Pt5In3 in Pbam, orthorhombic | DFT (LDA) | calculated band gap: 0.00 eV
Ti3Cu4Ge2(10-10) in P-62m, hexagonal, film 5.3 angstroms in thickness | DFT-HSE06 | calculated band gap: 0.00 eV
Ga2AlPAs2 in Imm2, orthorhombic | HLE16 | calculated band gap: 1.61 eV
IrRh3 in Pmmm, (110) surface, 8.8 Å film | DFT-PBEsol | calculated band gap: 0.00 eV
RaMg2S3 in Immm, (010) surface, 5.2 Å film | HLE16 | calculated band gap: 3.94 eV
YCuSnS3 in Ama2 | LAK | calculated band gap: 1.68 eV
TaPt4(101) in I4/m, tetragonal, film 13.3 angstroms in thickness | DFT-HSE06 | calculated band gap: 0.00 eV
Hf2Se3Te in Pm, sheet, 1 layer | mBEEF | calculated band gap: 0.30 eV
MoVS3Se in Cm, monoclinic, isolated sheet, 2L | HSE06+D3(BJ) | calculated band gap: 0.00 eV
CaPdNiP2(100) in I-4m2, tetragonal, film 6.0 angstroms in thickness | DFT-HSE06 | calculated band gap: 0.00 eV
sodium antimony disulfide in C2/m, monoclinic | DFT-HSE06 | calculated band gap: 1.55 eV [experiment: NaSbS2 (C2/c): optical gap = 1.73 eV (at room temperature, by diffuse reflectance, on a powder)]
ordered Si0.5Ge0.25Sn0.25(010) in Fmm2, orthorhombic, 19.4-Å-thick slab passivated with hydrogen | EV93 | calculated band gap: 0.56 eV
GdCu2Si2 in I4/mmm, tetragonal | PBEsol+SOC | calculated band gap: 0.00 eV
ordered Hf0.5Ti0.5S2 in C2/m, monoclinic | HISS | calculated band gap: 1.53 eV
CdZn3O4 in I-42m, (100) surface, 11.7 Å film | HSEsol | calculated band gap: 1.18 eV [experiment: CdZn3O4 (alloy, P63mc): band gap = 2.46 eV (film, near-band-edge luminescence)]
PbSb2O6-type calcium metaantimonate in P-31m, trigonal | DD-RSH-CAM | calculated band gap: 6.62 eV [experiment: band gap = 3.6 eV (layered structure)]
Ba2MgH6 in Fm-3m, cubic | DFT-HSE06 | calculated band gap: 3.36 eV
IrRhGe4(100) in I4_1/amd, tetragonal, film 8.3 angstroms in thickness | HSE03+SOC | calculated band gap: 0.00 eV
Zr2S3OI4 in P1 | PBE0 | calculated band gap: 3.32 eV
ordered ScTe0.5Se0.5(11-20) in P-6m2, hexagonal, film 9.7 angstroms in thickness | r²SCAN+SOC | calculated band gap: 0.00 eV
Zr2ZnN in Cmcm, (001) surface, 8.8 Å film | HISS | calculated band gap: 0.00 eV
NiOsAl4B4 in P4/m, tetragonal | DFT-HSE06 | calculated band gap: 0.00 eV
CsRbHCl in R3m, (11-20) surface, 4.5 Å film | TASK (remark: doubtful: the result may have an error that comes from the set-up or the analysis) | calculated band gap: 3.79 eV
Cs2CdGeTe4 in I-42m, tetragonal | HISS+SOC | calculated band gap: 1.52 eV
Hf4CN3(110) in P4/mmm, tetragonal, film 9.1 angstroms in thickness | DFT-HSE06 | calculated band gap: 0.00 eV
Nb2WTiO8 in Cmmm, (100) surface, 10.2 Å film | r²SCAN+D3(BJ)-ATM | calculated band gap: 0.00 eV
CoNi2Te2 in Ibam, orthorhombic | DFT-HSE06 | calculated band gap: 0.00 eV
ordered PbSnS1.5Se0.5(110) in P4mm, tetragonal, film 5.9 angstroms in thickness | DFT-HSE06 | calculated band gap: 2.09 eV
Sc2SnN(10-10) in P6_3/mmc, hexagonal, film 14.1 angstroms in thickness | DFT-HSE06 | calculated band gap: 0.00 eV
LaScGa2 in Fm-3m | DFT-HSE06 | calculated band gap: 0.00 eV
Zn2In2O5 in R3m, rhombohedral | DFT-HSE06 | calculated band gap: 2.47 eV [experiment: Zn2In2O5 (phase not stated): band gap = 2.9 eV (3.6e+20 carriers per cm³)]
ordered Hf0.5Ti0.5Te2 in P2/m, monoclinic | rev-vdW-DF2 | calculated band gap: 0.00 eV